DFT results

hexagonal K6AsBi (space group P-6m2, no. 187) ((10-10)-plane biaxial strain: +0.5%) was studied in DFT-HSE06, where its lattice parameter c equals 10.70 angstrom, its ρ equals 2.566 g/cc, its mean distance to the closest neighbouring atom equals 3.459 angstrom, its shortest Bi–neighbor distance in the first coordination shell equals 3.468 angstrom, its longest center-to-vertex distance in the Bi coordination polyhedron equals 3.975 angstrom and its strain component in the direction normal to (10-10) equals -0.340 %. Within DFT-r2SCAN, Na3NbO8 (space group I-42m) (remark: doubtful: two programs disagree under PBEsol) is found to have a lattice parameter c of 7.707 angstrom. Within DFT-HSE06, beta-cristobalite SiO2 (space group I-42d, no. 122) ((100)-plane biaxial strain: -1.2%) is found to have a lattice parameter c of 7.248 angstrom, a ρ of 2.207 g/cc, a mean distance to the closest neighbouring atom of 1.609 angstrom, a shortest O–neighbor distance in the first coordination shell of 1.608 angstrom, a longest center-to-vertex distance in the O coordination polyhedron of 1.610 angstrom and a strain component in the direction normal to (100) of -0.364 %. Experimentally, unstrained SiO2 (hexagonal) has a density of 2650 kg/m³ (298 K). Experimentally, unstrained SiO2 (β-cristobalite, I-42d) has a = 5.07, c = 7.17 Å. trigonal ReWSeTe3 (space group P3m1, no. 156) was studied in rev-vdW-DF2 (remark: doubtful), where its lattice parameter c equals 27.43 angstrom. Within DFT-PBEsol, Ba2HfGeO6 (space group P4/mmm) (-1% uniaxial strain along [100]) is found to have a lattice parameter c of 7.925 angstrom, a ρ of 7.885 g/cc, a mean distance to the closest neighbouring atom of 2.126 angstrom, a shortest O–neighbor distance in the first coordination shell of 1.860 angstrom, a longest center-to-vertex distance in the O coordination polyhedron of 2.045 angstrom and a mean strain normal to the load axis of 0.233 %. 1T-VS2 ((10-10)-plane biaxial strain: -1%) was studied in r²SCAN+D3(BJ), where its lattice parameter c equals 5.721 angstrom, its ρ equals 3.851 g/cc, its mean distance to the closest neighbouring atom equals 2.328 angstrom, its shortest V–neighbor distance in the first coordination shell equals 2.328 angstrom, its longest center-to-vertex distance in the V coordination polyhedron equals 2.336 angstrom and its strain component in the direction normal to (10-10) equals 0.248 %. In experiments on unstrained VS2 (P-3m1), a = 3.22, c = 5.75 Å. tetragonal Ca2B2SiO7 (space group P-42_1m, no. 113) (uniaxially strained by +2% along [100]) was studied in DFT-r2SCAN, where its lattice parameter c equals 4.797 angstrom, its ρ equals 3.261 g/cc, its mean distance to the closest neighbouring atom equals 1.641 angstrom, its shortest B–neighbor distance in the first coordination shell equals 1.383 angstrom, its longest center-to-vertex distance in the B coordination polyhedron equals 1.609 angstrom and its mean strain normal to the load axis equals -0.492 %. Measurements on unstrained Ca2B2SiO7 (P-421m) find a = 7.125, c = 4.818 Å (diffraction). tetragonal GaAuCu2Se4 (space group I-42m, no. 121) ((100)-plane biaxial strain: +2%) was studied in DFT-r2SCAN, where its lattice parameter c equals 11.28 angstrom, its ρ equals 6.600 g/cc, its mean distance to the closest neighbouring atom equals 2.412 angstrom, its shortest Au–neighbor distance in the first coordination shell equals 2.556 angstrom, its longest center-to-vertex distance in the Au coordination polyhedron equals 2.556 angstrom and its strain component in the direction normal to (100) equals -3.414 %. Within DFT-HSE06, tetragonal Ga3Fe (space group P4_2/mnm, no. 136) (uniaxially strained by +1.5% along [100]) is found to have a lattice parameter c of 6.421 angstrom, a ρ of 7.064 g/cc, a mean distance to the closest neighbouring atom of 2.360 angstrom, a shortest Fe–neighbor distance in the first coordination shell of 2.341 angstrom, a longest center-to-vertex distance in the Fe coordination polyhedron of 2.759 angstrom and a mean strain normal to the load axis of -0.409 %. In the lab, unstrained Ga3Fe (tetragonal, P42/mnm) shows a = 6.267, c = 6.56 Å (powder XRD). hexagonal Ba3As2Sb (space group P-62m, no. 189) ((10-10)-plane biaxial strain: -1.2%) was studied in DFT-HSE06, where its lattice parameter c equals 6.553 angstrom, its ρ equals 4.981 g/cc, its mean distance to the closest neighbouring atom equals 3.013 angstrom, its shortest As–neighbor distance in the first coordination shell equals 2.567 angstrom, its longest center-to-vertex distance in the As coordination polyhedron equals 2.567 angstrom and its strain component in the direction normal to (10-10) equals 1.063 %.